Calculations on BaPd3Ge in I4mm, no. 107 with DFT (PBEsol) yield a volume of 20 Å³ per atom.

With PET-OMat-S (machine-learned potential), we obtain for LaTi2FeO6 in R3, no. 146 a volume of 12 Å³ per atom.

Calculations on CsO2I in C2/c, no. 15 with DFT (PBEsol) yield a volume of 23 Å³ per atom.

With BEEF-vdW, we obtain for CeIr3 in R-3m (-1.6% uniaxial strain along [11-20]) a volume of 18 Å³ per atom. Measurements on unstrained CeIr3 (R-3m) find a volume of 17.65 Å³/atom (diffraction).

Calculations on Ti4RuFe3 in I4/mmm (at 6 GPa) with DFT (PBEsol) yield a volume of 13 Å³ per atom.

Calculations on TiV2NiSi2 in R-3m, no. 166 (biaxial ε∥ = -3%, (0001) plane) with DFT (PBEsol) yield a volume of 15 Å³ per atom.

With DFT (PBEsol), we obtain for TiIrSi in Pnma, no. 62 (-1% strain applied along the [001] axis) a volume of 14 Å³ per atom.

With DFT-LDA, we obtain for TaNb5P6 in Amm2, no. 38 (biaxial ε∥ = -1%, (100) plane) a volume of 15 Å³ per atom.

Calculations on Ag2MnGeO5 in P4/nmm with PBE+U yield a volume of 13 Å³ per atom.

Calculations on MnS in I-4m2, no. 119 with DFT (PBEsol) yield a volume of 19 Å³ per atom. When MnS (F-43m) is measured, the volume is 21.95 Å³/atom (diffraction).

With r²SCAN+SOC, we obtain for Au6In2Sn in C2/m, no. 12 a volume of 20 Å³ per atom.

With HISS, we obtain for Ni5GeAs in P4/mmm, no. 123 a volume of 12 Å³ per atom.

Calculations on NiAs-type BeTe in P6_3/mmc, no. 194 (under 10 GPa pressure) with HSE03 yield a volume of 17 Å³ per atom.

With r²SCAN+D3(BJ), we obtain for C3H7NO2Se in P2_12_12_1, no. 19 a volume of 10 Å³ per atom.

With MACE-MPA-0 (machine-learned potential), we obtain for PbMgLa2O5 in Immm, no. 71 a volume of 15 Å³ per atom.

Calculations on cubic perovskite KNbO3 with LAK yield a volume of 13 Å³ per atom. Experiment gives KNbO3 (P4mm) a volume of 12.98 Å³/atom (diffraction).

With r2SCAN meta-GGA, we obtain for NaLiNb2S4 in P-3m1, no. 164 a volume of 17 Å³ per atom.

Calculations on Pb2Cd2ZnSe5 in Cm, no. 8 with DFT (PBEsol) yield a volume of 30 Å³ per atom.

Calculations on HfSnPt2S8 in P2/m, no. 10 with DFT-LDA (remark: doubtful: it relaxed to a cell whose proportions differ from the given one's by over 8%) yield a volume of 19 Å³ per atom.

With MEAM (force field), we obtain for Fe4CoNi3 in P4mm (+1% biaxial strain in the (100) plane) a volume of 12 Å³ per atom.

Calculations on AgRu2Al3In in Amm2 with DFT (PBEsol) yield a volume of 15 Å³ per atom.

Calculations on Rh (+1.2% strain applied along the [111] axis) with DFT-LDA yield a volume of 13 Å³ per atom. Measurements on unstrained Rh (Fm-3m) find a volume of 13.75 Å³/atom (diffraction).

With DFT-LDA, we obtain for hexagonal MnNiSi a volume of 11 Å³ per atom.

Calculations on Ca4Ni4Ga in C2/m, no. 12 with HSE06 hybrid DFT yield a volume of 21 Å³ per atom.

Calculations on PbSnS2 in P4/mmm, no. 123 with rev-vdW-DF2 yield a volume of 27 Å³ per atom.

With r2SCAN meta-GGA, we obtain for Ca2PdIrIn in Pmmn, no. 59 (Pmmn ordering, 100% unlike pairs) a volume of 22 Å³ per atom.

With DFT (PBEsol), we obtain for MnCo7 in Fm-3m a volume of 10 Å³ per atom.

With DFT (PBEsol), we obtain for C15 ZrCr2 (biaxial ε∥ = -1.5%, (111) plane) a volume of 14 Å³ per atom. In experiments on unstrained ZrCr2 (Fd-3m), the volume is 15.65 Å³/atom (diffraction).

Calculations on MoRu5 in Cmmm, no. 65 (under 6 GPa pressure) with vdW-DF2 yield a volume of 15 Å³ per atom.

Calculations on Nb4Pd4Si3Ge in Pm (-1.2% uniaxial strain along [010]) with DFT (PBEsol) yield a volume of 15 Å³ per atom.

With DFT (PBEsol), we obtain for Zn3STe2 in Imm2, no. 44 a volume of 25 Å³ per atom.

Calculations on LuFeNS in P4/mmm, no. 123 with r2SCAN meta-GGA (remark: not the ground state) yield a volume of 15 Å³ per atom.